Simulation summary

According to DFT-LDA, Ba2BC3N3 (space group Cm, monoclinic) (compare: mixture) has a DFT-LDA atomic volume of 17.27 A^3/atom and a LDA formation energy of -0.420 eV/atom.
According to r2SCAN meta-GGA, RbCsO (space group Imma, orthorhombic) has a theoretical band gap of 0.8 eV.
According to r2SCAN meta-GGA, CsPuO4 (space group P4/mbm) has a D_calc of 6.40 g/cc and a cohesive energy of 4.95 eV/atom.
According to r2SCAN+rVV10, SnGeS3 (space group P21/c, monoclinic) has a D_calc of 3.90 g/cc, a signed distance to the hull of all other phases (positive above) of -5 meV atom⁻¹ and a cohesive energy of 3.80 eV/atom. As measured, SnGeS3 (P21/c) has a density of 3.879 g/cm³ (monoclinic, calculated from X-ray cell).
According to r2SCAN+U, BaGdMoO4 (space group Cmcm) has a magnetic moment per atom of 0.0 μB per atom.
According to r2SCAN+rVV10, TlLiTe (space group P63/mmc, hexagonal) has a volume per atom of 29 A^3/atom.
At the r2SCAN meta-GGA level, Fe2CrGe2Sb (space group Amm2, orthorhombic) shows a D_calc of 7.30 g/cc, a cohesive energy of 3.77 eV/atom and a total DOS at the Fermi energy of 0.419 per eV per atom.
At the r2SCAN meta-GGA level, Cr2LiF6 (space group C2/c, monoclinic) shows a largest atomic magnetic moment of 3.12 μ_B, a magnetisation μ_0M of 0.82 T and an energy by which FM order is favored over the best competing order of 2.9 meV per magnetic atom.
According to r2SCAN+U, Ni3Si8O19 (space group P1) has a formation enthalpy of -2.7 eV/atom.
According to HSE06 hybrid DFT, rutile magnesium difluoride has a theoretical lowest direct bandgap of 9.47 eV. Experiment gives MgF2 (P42/mnm) an optical gap of 11.8 eV (single crystal).
According to r2SCAN meta-GGA, Cs2La3YCl14 (space group Cmcm) has a formation enthalpy of -2.6 eV/atom.
According to DFT (PBE), copper disulphide (space group Pnnm, orthorhombic) has a volume per atom of 17 A^3/atom. Measurements on CuS2 (P21) find a volume of 15.50 Å³/atom (293 K, diffraction).